Simulation summary

| Crystal | Space group | Case | Method | Result | measured |
|---|---|---|---|---|---|
| TbS (terbium monosulfide) | Pm-3m, cubic | - | DFT (r2SCAN) | a* minus b* in the CIE L*a*b* colour space -9.5 | - |
| LiNb2O5 | P1, triclinic | - | DFT (r2SCAN) | shear modulus G 60 GPa; Young's modulus 156 GPa | - |
| MgZnS2 | Pna21 | - | r2SCAN+rVV10 | formation enthalpy -1.30 eV/atom | - |
| CuZn2AlS4 | I-42m, tetragonal | - | hybrid DFT (HSE06) | computed Eg^dir 3.14 eV | - |
| VCoGe | Pnma, orthorhombic | - | DFT (r2SCAN) | formation enthalpy -0.28 eV/atom | - |
| Sr2ZnSi2O7 | P-421m | - | hybrid DFT (HSE06) | computed Eg^dir 6.23 eV | - |
| MgZn2Se3 | Cmc21, orthorhombic | temperature: 300, grain: 20 | DFT (r2SCAN) | phonon thermal conductivity κph in the direction where it is highest, from the Boltzmann equation with r2SCAN at 300 K 13.40 W/mK; Tr(κL)/3 of the isotopically pure material at 300 K (BTE, r2SCAN functional) 12.86 W/mK; four-phonon scattering fraction for heat-carrying modes at 300 K from the Boltzmann transport equation with r2SCAN 15.0 %; r2SCAN BTE mean free path Λ50 at 50% thermal conductivity accumulation at 300 K 173.2 nm; BTE-calculated LTC along the a axis at 300 K using r2SCAN 11.34 W/mK; lattice contribution to the thermal conductivity along b at 300 K (Boltzmann transport, r2SCAN meta-GGA) 12.31 W/mK | MgZn2Se3 (alloy, P63mc): thermal conductivity = 2.287 W/(m K) (295 K, photopyroelectric calorimetry) |
| La2Zn2O5 | Pnma, orthorhombic | - | hybrid DFT (HSE06) | computed Eg^dir 3.54 eV; computed Eg^SOC 3.54 eV; ρ 6.46 g/cm³; signed distance to the hull of all other phases (positive above) 74 meV per atom | - |
| Cu2Ti3O8 | C2/m, monoclinic | - | r2SCAN+U | min ω_opt(Γ) 95 1/cm | - |
| YGaTeO6(10-12) slab | P-31c, trigonal | - | DFT (r2SCAN) | γ_surf 1.23 J m⁻² | - |
| Ca2InN(001) slab | Cmcm, orthorhombic | - | DFT (r2SCAN) | work function 3.33 eV | - |
| BaCdGa4O8(211) slab | Imm2, orthorhombic | - | DFT (r2SCAN) | γ_surf 1.19 J m⁻² | - |